DFT results

Compound & Space group & System & Functional & Remark & Result & observed \\
\hline
tetragonal CuMgRbTe$_{2}$ & I-4m2 & uniaxially strained by +3% along [110], zero transverse strain & DFT (PBEsol) & doubtful & direction-averaged hole mass m$_{h}$ (harmonic mean) 0.554 m_e & - \\
cubic Cu$_{4}$ZrCd & F-43m & - & PET-OMAD-S (machine-learned potential) & - & Hill shear modulus 60.09 GPa; VRH Young's modulus 156.1 GPa; C$_{11}$ 187.6 GPa; C$_{12}$ 100.1 GPa; C$_{44}$ 74.30 GPa; ν$_{VRH}$ 0.299 & - \\
orthorhombic GeSiC & Ima2 & at 9 GPa & DFT-LDA & - & DOS within ~0.2 eV of E$_{F}$ 0.358 states/eV per atom & - \\
Ti2Co3Al & R-3m & - & BEEF-vdW & - & C$_{33}$ 304.6 GPa; C$_{44}$ 71.28 GPa; ν$_{VRH}$ 0.279; longitudinal wave speed c$_{L}$ in a polycrystal 6.797 km s⁻¹; transverse sound velocity v$_{t}$ of the polycrystalline aggregate 3.766 km s⁻¹; Debye temperature from elastic wave velocities 532.2 K & - \\
rhombohedral Mg$_{3}$CdS$_{3}$Te & R3m & - & DFT (PBEsol) & - & mean atomic volume 25.4 Å3/atom & - \\
trigonal MoNbTe$_{4}$ & P-3m1 & - & DFT (r2SCAN) & - & DOS within ~0.4 eV of E$_{F}$ 0.441 states/eV per atom & - \\
orthorhombic Lu$_{3}$CAs & Cmcm & - & BEEF-vdW & - & mean atomic volume 20.2 Å3/atom & - \\
triclinic CH$_{8}$N$_{4}$O$_{4}$Te & P-1 & +2% (100) biaxial strain, out-of-plane dimension fixed & r²SCAN+D3(BJ) & - & nearest-neighbor distance averaged over all atoms 1.242 Å; min. N–1NN distance 1.010 Å; longest N–neighbour distance in the first coordination sphere 1.070 Å & - \\
tetragonal Ni$_{6}$FeW & P4/mmm & at 7.5 GPa & DFT (PBEsol) & - & magnetic moment per atom 0.57 μB per atom & - \\
orthorhombic NiFe$_{7}$ & Pmmm & (100) biaxial strain, ε = +2% & DFT (PBEsol) & - & mean atomic volume 11.2 Å3/atom & - \\
CdHg3MgTe5 & R3m & - & MACE-MPA-0+D3(BJ) (machine-learned potential) & - & B$_{0}$ 38 GPa & - \\
hexagonal GaAlTa$_{6}$P & P-6 & keeping the Zr$_{6}$AlGaP lattice & DFT (r2SCAN) & - & DOS within ~0.2 eV of E$_{F}$ 0.595 states/eV per atom & - \\
rhombohedral Zr$_{7}$HfC$_{4}$N & R3m & - & MACE-MPA-0 (machine-learned potential) & - & B$_{0}$ 157 GPa & - \\
tetragonal Os$_{2}$PuGe$_{2}$ & I4/mmm & - & mBEEF & doubtful: it includes the strain energy of another functional's geometry & formation energy -0.30 eV per atom & - \\
tetragonal Al$_{4}$CoSc$_{2}$Ge$_{2}$ & I4/mmm & (100) biaxial strain, ε = -3.6% & DFT (PBEsol) & - & mean atomic volume 15.7 Å3/atom & - \\
triclinic C$_{7}$H$_{16}$F$_{3}$NO$_{3}$S & P-1 & at 2 GPa & r²SCAN+rVV10 & - & mean atomic volume 8.2 Å3/atom & C7H16F3NO3S (P-1) at ambient pressure: volume 10.01 Å³/atom (173 K, diffraction) \\